[r2SCAN] PbPdTi (F-43m, #216), temperature: 300, grain: 50: largest eigenvalue of κ_lat (r2SCAN, phonon BTE, T = 300 K) = 9.12 W/m·K, isotropic average of the lattice thermal conductivity tensor at 300 K without isotopic disorder (phonon Boltzmann equation, r2SCAN meta-GGA) = 9.29 W/m·K, four-phonon scattering fraction for heat-carrying modes at 300 K from the Boltzmann transport equation with r2SCAN = 10.0 %, MFP below which phonons contribute 50% of κ_lat at 300 K (r²SCAN, BTE) = 132.1 nm, lattice thermal conductivity along the a axis at 300 K from the Boltzmann transport equation with r2SCAN = 9.12 W/m·K, lattice contribution to the thermal conductivity along b at 300 K (Boltzmann transport, r2SCAN meta-GGA) = 9.12 W/m·K
[r2SCAN+rVV10] InBiS2 (R-3m, #166), (10-14) slab (remark: perhaps lowered by a distortion): γ_surf = 0.35 J/m2
[r2SCAN+rVV10] BeHgTe2 (Pna21, #33): V/N = 27.7 Å³/atom
[r2SCAN+rVV10] Sn3SeS2 (Pnma, #62): V/N = 25.5 Å³/atom
[HSE06] ceria (CeO2) (Fm-3m): calculated smallest direct band-gap energy Eg,dir = 3.67 eV [measured: smallest direct gap 3.27 eV (cubic fluorite, powder, UV-vis absorption)]
[phonons at Γ and the response to a field (r2SCAN)] indium monoxide (InO) (I4/mmm, #139): static dielectric constant used in AMSET = 10.2, effective polar optical phonon energy ħω_po = 63 meV
[r2SCAN] Ni2SeO3ClF (P212121, #19): ΔHf = -1.21 eV/atom
[r2SCAN+D4] SiB2C4SOClF27 (P1, #1), (120) slab: γ_surf = 0.06 J/m2
[r2SCAN] AgMg2AlS4 (Pmn21): K0 = 64 GPa
[rev-vdW-DF2] Li2PdAg2 (I4/mmm): V/N = 14.7 Å³/atom
[r2SCAN] SnMgP2 (P41212, #92): net magnetic moment μ = 0.00 μ_B/atom
[r2SCAN] Ba2ScSbO6 (Fm-3m), temperature: 300: r2SCAN BTE lattice thermal conductivity along c at 300 K = 9.28 W/m·K, r2SCAN-calculated κph/CLTE at T = 300 K = 1.07 MW/m